Calculated properties

## rhombohedral O6 S1 Se1 Sn4 in R3m
DFT (PBEsol) results
formation energy per atom: -1.26 eV atom⁻¹

## zinc-blende ZnS(110) surface, 3.9 Å film
HSE06@PBE results
E_vac − E_CBM: 3.06 eV
expt.: electron affinity 3.8 eV ((110) face, photoemission ionisation energy minus band gap)

## orthorhombic Ni3 Sn1 in Pmmn, V_{Ni}[0] center (site 2 of 2), 32-atom cell, Sn-rich
PET-OMAD-S (machine-learned potential) results
formation energy: 0.51 eV

## rhombohedral C1 Hf2 O1(10-10) surface in R-3m, 3.8 Å film
DFT (PBE) results
surface formation energy: 2.17 J m⁻²

## monoclinic Mg2 O10 Sn1 Ti3 in Cm
r2SCAN meta-GGA results
remark: doubtful: it includes the strain energy of another functional's geometry
alloy formation enthalpy from the Cmcm parent compounds MgTi2O5 and MgSn2O5: 18.65 meV atom⁻¹

## cubic SrF2(111) surface in Fm-3m, 13.3 Å film
DFT (PBE) results
ionization potential (IP): 7.70 eV
expt.: SrF2 (Fm-3m): ionisation energy 10.96 eV (printed as work function, counted from valence band top)

## tetragonal Al1 Cr1 Mo1 in I4mm, Si_{Al} center, 11.1% Si
DFT (PBEsol) results
a-axis lattice constant: 3.061 angstrom
cell length c: 8.749 angstrom
mean dopant–neighbour distance over the 14 closest atoms: 2.788 angstrom
change in average atomic volume: -0.910 %

## MoSiC2 in P63mc
rev-vdW-DF2 results
density of states within about 0.2 eV of the Fermi energy: 0.348 states/eV per atom

## beta-Mn2V2O7 in C2/m, In substituting for Mn, 1 in 6
PBE+U results
remark: not the ground state
total spin moment ms of the cell: 26 μ_B
largest local magnetic moment (spin contribution): 4.573 μ_B

## Ti3NbCN3 in R3m
DFT (PBE) results
density of states within about 0.4 eV of the Fermi energy: 0.395 states/eV per atom

## rhombohedral C1 In2 S1 in R3m
DFT (PBEsol) results
a-axis lattice constant: 3.791 angstrom
cell length c: 19.80 angstrom
D_calc: 5.535 g/cc
average nearest-neighbor distance: 2.266 angstrom
smallest interatomic separation: 2.147 angstrom

## tetragonal Al2 In1 N4 Sc1 in I-4, V_{N}[0] center, 32-atom cell
DFT (PBEsol) results
remark: doubtful
calculated widest band gap in the vicinity of the Fermi level: 1.294 eV

## trigonal Al1 As2 Ga1 in P3m1, Al_{i}[0] center, under -0.8% of biaxial strain in the (0001) plane, 36-atom cell, from the pure elements
MACE-MPA-0 (machine-learned potential) results
formation energy: 1.50 eV

## C1 Mo1, slab model of the (11-20) surface, about 7 Å thick
r2SCAN meta-GGA results
WF: 4.25 eV

## Cd5HgS6 in P3m1
DFT (PBEsol) results
calculated widest band gap in the vicinity of the Fermi level: 0.570 eV
calculated electronic gap between occupied and empty levels: 0.570 eV

## AlB2P3 in P3m1, Si substituting for Al, 1 in 4
PBE+D3 results
remark: doubtful: it includes the strain energy of another functional's geometry
substitution energy E_sub: 0.50 eV

## gamma TiAl, W_{Ti} center, 1 in 16
DFT (PBE) results
density of states within about 0.4 eV of the Fermi energy: 0.823 states/eV per atom

## orthorhombic As1 Nb4 P3 in Pmm2, Te_{As} center, 1 in 4
WC results
density of states within about 0.4 eV of the Fermi energy: 0.296 states/eV per atom

## Si2GeSn in P3m1, (11-20) surface, 8.2 Å film, hydrogen-capped
r2SCAN meta-GGA results
nucleus-to-nucleus film thickness excluding hydrogen atoms: 6.309 angstrom
smallest separation between two non-hydrogen atoms: 2.357 angstrom

## hexagonal Ga2 Sr1 in P6/mmm, Ta_{Sr} center, 1 in 8
vdW-DF2 results
remark: doubtful: it includes the strain energy of another functional's geometry
substitution energy E_sub: 5.40 eV

## triclinic Al4 Ga1 In1 O12 Sc2 in P1
DFT (PBE) results
remark: doubtful: it includes the strain energy of another functional's geometry
formation energy per atom: -2.77 eV atom⁻¹

## orthorhombic C1 Si1 Ti2(010) surface in Pmc21, 4.7 Å film
RPBE results
calculated E_gap: 0.00 eV

## monoclinic Ba4 In1 Sc1 Se10 Y2 in Cm
r2SCAN meta-GGA results
hole effective mass (harmonic mean over directions): 0.520 m_0
alloy formation enthalpy from the Cmc21 parent compounds Ba2YInSe5 and Ba2YScSe5: 5.418 meV atom⁻¹

## triclinic Cd1 O12 Se4 Zn3 in P-1
HSE06 hybrid DFT results
calculated E_gap: 5.00 eV